Calculations on a two-dimensional (2D) nanosheet of BiSbTe3 (in-plane εxx = εyy = -0.5%) with PET-MAD-S 1.6 (machine-learned potential) yield a strain-induced change in total energy of 0.286 meV atom⁻¹ and a mean in-plane 2D stress (positive = tensile) of -0.286 N/m.
Calculations on Al4CuRh [I422] with PBEsol yield a mean density of states in a window of roughly ±0.2 eV centred on EF of 0.413 states/eV per atom.
With PBE, we obtain for CSi9 [Cm] a mean density of states in a window of roughly ±0.2 eV centred on EF of 0.038 states/eV per atom.
Calculations on Sn2Ti2Zn2Zr [Fmmm] (-3% biaxial strain parallel to (010)) with PET-OMAD-S (machine-learned potential) yield a strain-induced change in total energy of 26.57 meV atom⁻¹ and an average in-plane stress (σxx + σyy)/2 (tensile > 0) of -8.396 GPa.
With PBEsol, we obtain for CoCs2CuF6 [Fm-3m] a formation energy of -2.08 eV/atom.
Calculations on Ga2Ge2Te5 [P-3m1] with PBE (remark: doubtful: it includes the strain energy of another functional's geometry) yield a formation energy of -0.12 eV/atom.
Calculations on SeTe7V3W [Pm] (-0.5% biaxial strain parallel to (001)) with r²SCAN+rVV10 yield a V/N of 24.0 Å3/atom.
With PBEsol, we obtain for Al3In2N6Sc [P31m] a V/N of 12.7 Å3/atom.
With LDA, we obtain for AlFHfN2 [P-6m2] a computed band-gap energy of 1.79 eV.
With GLLB-SC, we obtain for PtS4Ti [P2/m] a hole effective mass (harmonic mean over directions) of 0.494 m_0.
Calculations on C2GeIn4 [R3m] (P = 8 GPa) with rev-vdW-DF2 yield a V/N of 18.4 Å3/atom.
With PBE, we obtain for N3Nb2Zr [C2/m] (remark: doubtful: it includes the strain energy of another functional's geometry) a formation energy of -1.24 eV/atom.
With PBEsol, we obtain for Ge4SiSn2Zr [Pm] a V/N of 26.7 Å3/atom.
With PBE0@PBE, we obtain for Pb2Se6SnZr [Cm] (shear strain of +2.25% between the [100] and [010] directions) a computed lowest direct band-gap energy E_dir of 2.272 eV.
With PBEsol, we obtain for Sr2HfSnO6 [I4/m] a formation energy of -2.89 eV/atom.
Calculations on TaN [P63mc] with optB88-vdW yield a V/N of 13.1 Å3/atom. Experimentally, TaN (P6/mmm) has a volume of 11.31 Å³/atom (diffraction).
With r²SCAN+D3(BJ), we obtain for ordered In0.4Al0.6As [R3m] a hole effective mass (harmonic mean over directions) of 0.207 m_0.
Calculations on HfO9PbSi3 [P-6c2] with BLYP yield a hole effective mass (harmonic mean over directions) of 1.262 m_0.
Calculations on B8CrMo [C2/m] with PBEsol yield a V/N of 7.9 Å3/atom.
With PBE, we obtain for silicon carbide [P63/mmc] a V/N of 8.5 Å3/atom. Experimentally, SiC (51-layer polytype, R3m) has a volume of 10.34 Å³/atom (diffraction).
Calculations on vanadium digermanide [Pnma] with PBE yield a V/N of 15.6 Å3/atom.
With HSE06, we obtain for ordered Sn0.5Si0.5O2 [P2] a computed band-gap energy of 4.00 eV.
With PBEsol, we obtain for Ge3NiRu5Si3 [Imm2] a mean density of states in a window of roughly ±0.4 eV centred on EF of 0.427 states/eV per atom.
Calculations on Na2O6SnW [R-3] with LAK yield a V/N of 11.8 Å3/atom.
With LDA, we obtain for a sheet of In2SeS (remark: doubtful) an ionisation energy of 6.37 eV.
With r²SCAN+D3(BJ), we obtain for ruthenium tetroxide [C2/c] (-1.5% biaxial strain parallel to (100)) (remark: doubtful) a hole effective mass (harmonic mean over directions) of 2.324 m_0.
With HSE06@PBE, we obtain for Mg2O6SnZr [Fm-3m] a computed lowest direct band-gap energy E_dir of 2.407 eV.
Calculations on L10 iron platinum [P4/mmm] (+1.5% biaxial strain parallel to (001)) with MEAM (force field) yield a lowest zone-center optical phonon frequency (negative if imaginary) of 181.7 cm^-1.
With PBE+D3(BJ), we obtain for HfS2Se2Zr [P3m1] (-1.2% biaxial strain parallel to (0001)) a lattice parameter a of 3.627 Å, a unit-cell parameter c of 11.86 Å, a mass per unit volume of 6.047 g/cm3, a nearest-neighbor distance averaged over all atoms of 2.579 Å, a distance from zirconium to the closest atom in its first coordination shell of 2.539 Å and a longest Zr bond length in the first coordination shell of 2.680 Å.
Calculations on B2 ruthenium aluminide [Pm-3m] with PBE yield a V/N of 13.5 Å3/atom. Measurements on RuAl (Pm-3m) find a volume of 13.39 Å³/atom (diffraction).
With GLLB-SC, we obtain for a two-dimensional (2D) nanosheet of molybdenum disulfide (in-plane εxx = εyy = +1.2%) an average electron effective mass of 0.39 m_0.
With GW (G₀W₀@PBE), we obtain for h-boron nitride a computed band-gap energy of 5.09 eV. Experimentally, it has a band gap of 6.4 eV (hexagonal, approximate).